- TiMoN<sub>2</sub> (titanium molybdenum nitride) in P-6m2, No. 187: PBE unit-cell parameter a 2.866 angstrom, length of lattice vector c 5.578 angstrom, theoretical density 7.191 g/cc, avg. NN distance r<sub>NN</sub> 2.154 angstrom, minimum atomic pair distance r<sub>min</sub> 2.144 angstrom
- Ag-In compound AgIn<sub>2</sub> in P-3m1, No. 164, (10-11)-oriented surface, film thickness 5.4 Å: PBE avg. NN distance r<sub>NN</sub> 2.865 angstrom, distance between the top and bottom atomic planes of the slab 4.888 angstrom, minimum atomic pair distance r<sub>min</sub> 2.821 angstrom
- AuAlS3 in Cc: PBEsol unit-cell parameter a 5.464 angstrom, unit-cell edge length b 11.26 angstrom, length of lattice vector c 6.774 angstrom, theoretical density 5.476 g/cc, avg. NN distance r<sub>NN</sub> 2.354 angstrom, β angle of the conventional unit cell 111.3 °
- Ga1 O9 P3 in Cc, No. 9: PBE theoretical density 3.119 g/cc, avg. NN distance r<sub>NN</sub> 1.557 angstrom, unit-cell parameter a 13.22 angstrom, unit-cell edge length b 6.484 angstrom, length of lattice vector c 9.478 angstrom, β angle of the conventional unit cell 126.5 °
- NbCo3 in P63/mmc, (10-10) surface, 9.0 Å film: PBE density of states N(E) averaged over approximately E<sub>F</sub> ± 0.2 eV 1.508 states/eV per atom
- In<sub>3</sub>Al<sub>2</sub>GaN<sub>6</sub> (indium aluminum gallium nitride) in C2/m, No. 12: r2SCAN compression modulus 219 GPa
- NiSi (nickel silicide) in Pmmn, No. 59, Zn atom occupying a Ni lattice site, 12.5% Zn doping, +0.75% biaxial strain in the (001) plane: PBE unit-cell parameter a 3.055 angstrom, unit-cell edge length b 3.296 angstrom, length of lattice vector c 4.762 angstrom, avg. dopant–NN distance (10 neighbors) 2.555 angstrom, relative change in mean atomic volume 1.326 %
- SrMn<sub>2</sub>As<sub>2</sub> (strontium manganese arsenide) in P-3m1, No. 164: PBEsol (remark: not the ground state) density of states N(E) averaged over approximately E<sub>F</sub> ± 0.4 eV 0.788 states/eV per atom, spin polarisation in the vicinity of the Fermi level -7.78 %, highest spin magnetic moment among all atomic sites 2.388 μB; vs measured: SrMn2As2 (trigonal CaAl2Si2-type, P-3m1): ordered moment 3.6 μB (for Mn, neutron diffraction)
- O7 S1 Si2 Sn2 in Cm, No. 8: SCAN calculated band gap 1.43 eV
- Ni-Cu-Al compound NiCuAl in Cm, No. 8, (010)-oriented surface, film thickness 6.8 Å: PBE calculated band gap 0.00 eV
- S3 Se1 Sn2 in P3m1, No. 156, Ti atom occupying a Sn lattice site (next to 6 S), +1% biaxial strain in the (0001) plane, 1/8 doping: LDA calculated HOMO-LUMO energy gap ΔE<sub>HL</sub> 0.000 eV
- Cd<sub>2</sub>MgZnTe<sub>4</sub> (cadmium magnesium zinc telluride) in I-4, No. 82: PBE calculated band gap 1.10 eV
- Ge1 Si4 in Cm, No. 8, neutral Ge vacancy defect (site 1 of 2), 30-atom cell, Ge-rich growth conditions: SevenNet-0 (machine-learned potential) E<sub>form</sub> 2.27 eV
- Ru3Pt in Imm2: PBEsol E<sub>form</sub> 0.05 eV/atom
- Li-Al compound Li<sub>9</sub>Al<sub>4</sub> in P-1, No. 2: PBE mean atomic volume 16.7 Å³/atom; vs measured: Li9Al4 (C2/m): volume 17.14 Å³/atom (diffraction)
- InAlSb<sub>2</sub> (indium aluminum antimonide) in I-42d, No. 122, neutral Al-on-Sb antisite defect, relative to the pure elements, supercell of 32 atoms: r2SCAN (remark: doubtful: it includes the strain energy of another functional's geometry) E<sub>form</sub> 2.05 eV
- Cu-Bi compound Cu<sub>3</sub>Bi<sub>2</sub> in P-3m1, No. 164: PBEsol+D3 (remark: doubtful) density of states N(E) averaged over approximately E<sub>F</sub> ± 0.2 eV 0.382 states/eV per atom
- Al4 As3 P1 in P-43m, No. 215: PBE E<sub>form</sub> -0.52 eV/atom
- HfZr<sub>2</sub>Se<sub>6</sub> (hafnium zirconium selenide) in P-31m, No. 162, freestanding sheet, 1 layer thick: LDA E<sub>form</sub> -1.34 eV/atom
- MgWO<sub>4</sub> (magnesium tungsten oxide) in I4<sub>1</sub>/amd, No. 141, (110)-oriented surface, film thickness 9.5 Å: SCAN IP 7.62 eV
- NaMnP (sodium manganese phosphide) in P4/nmm, No. 129, S atom occupying a P lattice site, S doping level: 25%: PBE unit-cell parameter a 3.727 angstrom, length of lattice vector c 7.195 angstrom, avg. dopant–NN distance (4 neighbors) 2.309 angstrom, relative change in mean atomic volume 0.054 %
- Ge1 N1 V3 in Cmcm, No. 63, B atom occupying a N lattice site, 1 out of 6: r2SCAN density of states N(E) averaged over approximately E<sub>F</sub> ± 0.4 eV 0.688 states/eV per atom
- Mn-Fe-Ni compound MnFeNi<sub>6</sub> in Fm-3m, No. 225: PBEsol unit-cell parameter a 7.001 angstrom
- Pt-Ni-Ag-Al compound PtNiAg<sub>2</sub>Al<sub>6</sub> in Cm, No. 8, Si atom occupying an Al lattice site (next to 3 Ag, 6 Al, 1 Ni and 1 Pt), Si doping level: 8.33%: LDA density of states N(E) averaged over approximately E<sub>F</sub> ± 0.4 eV 0.235 states/eV per atom
- NaY2CuS4 in Cmcm: PBEsol (remark: doubtful) average ε<sub>∞</sub> 6.954
- HfZr<sub>2</sub>N<sub>3</sub> (hafnium zirconium nitride) in P-3m1, No. 164: vdW-DF2 density of states N(E) averaged over approximately E<sub>F</sub> ± 0.2 eV 0.318 states/eV per atom
- In2AlSb3 in I-4m2, (100) surface, 6.8 Å film: PBEsol electron affinity (EA) 4.66 eV
- Ge1 Si2 in Cm, No. 8, neutral Si vacancy defect (site 8 of 8), 36 atoms per supercell: PBEsol (remark: doubtful) total magnetic moment per cell 0.250 μB, highest spin magnetic moment among all atomic sites 0.026 μB
- Ge2 Pd3 Pt1 Si2 in Cmc2<sub>1</sub>, No. 36: LAK (remark: doubtful: it includes the strain energy of another functional's geometry) E<sub>form</sub> -0.34 eV/atom
- Ge1 Ni2 Si1 in Pmc2<sub>1</sub>, No. 26, (010)-oriented surface, film thickness 5.6 Å: revPBE (remark: doubtful: it includes the strain energy of another functional's geometry) surface formation energy 1.86 J/m2
- Al1 As4 Ga2 In2 Sb1 in Cm, No. 8: r2SCAN theoretical density 5.191 g/cc, avg. NN distance r<sub>NN</sub> 2.508 angstrom, unit-cell parameter a 13.90 angstrom, unit-cell edge length b 4.198 angstrom, length of lattice vector c 10.28 angstrom, β angle of the conventional unit cell 119.4 °
- Al2 C1 O1 in P-6m2, No. 187, (11-20)-oriented surface, film thickness 5.1 Å: CHGNet 0.3.0 (machine-learned potential) surface formation energy 0.88 J/m2